First-principles data

- Ga2SbI [P-6m2]: r2SCAN calculated Eg 0.00 eV
- SnHf2SiO8 [I-4m2], ε_biax = +4.5% in the (100) plane, all other strains zero: PBE0@PBE calculated Eg 5.15 eV
- molybdenum disulfide (MoS2), two-dimensional structure: PBE0@PBE calculated Eg 2.99 eV
- 2H-WSSe, shear strain of +5.4% between the [0001] and [11-20] directions: GW (G0W0@PBEsol) calculated Eg 1.12 eV [measured: WSSe (P3m1): optical gap 1.9 eV (film, 1 layer, 0 K, photoluminescence)]
- Na5MnSO2 [P4/mmm]: PBE calculated Eg 0.00 eV
- V2F [Fmmm], on the lattice of Ta2F: PBEsol calculated Eg 0.00 eV
- alpha-cristobalite silica: PBE calculated Eg 5.45 eV [measured: SiO2 (amorphous, fused silica): band gap 9.0 eV (298 K)]
- Hf3ZrO8 [Immm], same cell size and shape as ZrTi3O8: PBE+U calculated Eg 3.99 eV
- RbBa4Sb3O [I4/mcm], on the lattice of KBa4Sb3O: HSEsol calculated Eg 1.53 eV
- VTaSc2O8 [I-4]: vdW-DF-C09 calculated Eg 2.48 eV
- SrCaNCl [R3m]: r2SCAN calculated Eg 2.47 eV
- Zn3CS [P3m1]: PBE calculated Eg 0.00 eV
- B3 beryllium selenide: HSE06@PBE calculated Eg 3.44 eV [measured: band gap 4.2 eV]
- Ba3Ti2SnO9 [P4/mmm], +1.6% biaxial strain in the (100) plane: PBE+U calculated Eg 1.64 eV
- Ni3CoSi4 [R3], (0001) plane strained biaxially by +1.5%: PBE calculated Eg 0.00 eV
- In4ZnCdO8 [F-43m]: optB88-vdW calculated Eg 0.93 eV
- W5Ti2 [Fmmm]: RPBE calculated Eg 0.00 eV
- ZnMn [Pm-3m], (110) plane strained biaxially by +1%: r2SCAN calculated Eg 0.00 eV
- RhAl2 [P4/mmm], shear strain of +6.75% between the [100] and [001] directions: PBE calculated Eg 0.00 eV
- silver indium selenide (AgInSe2) [R-3m], uniaxial [1-100] strain of +1.6%: LDA calculated Eg 0.00 eV [measured: unstrained AgInSe2 (I-42d): band gap 1.18 eV]
- AlInPSb [Pmm2]: GLLB-SC calculated Eg 0.69 eV
- InSc2N3 [I4/mmm]: PBE0 calculated Eg 2.36 eV
- ZnMg2O3 [P-3m1], (11-20) plane strained biaxially by -0.5%: SCAN calculated Eg 3.83 eV
- carbon (C), two-dimensional structure, under an in-plane biaxial strain of +1.5%: rSCAN calculated Eg 0.00 eV
- WMoReSe9 [P3m1]: PBE calculated Eg 0.00 eV
- NiCo3 [P2/m], uniaxial [001] strain of +0.5%: PBEsol calculated Eg 0.00 eV
- NiLa2SiO6 [P-1]: HSEsol calculated Eg 4.81 eV
- Mn4AuZn3 [P4/mmm], -0.5% uniaxial strain along [100]: PBE calculated Eg 0.00 eV
- SnSiO4 [C2], (010) plane strained biaxially by +2.4%: HSE06@PBE calculated Eg 4.03 eV
- TaSbO5 [I4mm], under 3 GPa pressure: PBEsol calculated Eg 1.96 eV
- AlInSc3N5 [Imm2], (001) plane strained biaxially by -1.5%: PBE calculated Eg 0.96 eV
- AlIn3O6 [R3]: PBE calculated Eg 1.57 eV